When Tb2O3 (C2/m) is calculated with HSE06 (remark: 4f levels left out), the calculated band-gap energy is 5.5 eV. In the lab, Tb2O3 (Ia-3) shows a band gap of 3.8 eV. When AgCuZnSnSe4 (I-4) is calculated with r2SCAN, the calculated band-gap energy is 0.1 eV. In the lab, AgCuZnSnSe4 (alloy, I-4) shows a band gap of 1.12 eV (film). We ran r2SCAN on FeBaTeO<sub>6</sub> (C2, no. 5) and found that its calculated band-gap energy is 0.9 eV. When FeBi<sub>2</sub>S<sub>4</sub> (Pnma, no. 62) is calculated with HSE06, the calculated band-gap energy is 1.9 eV.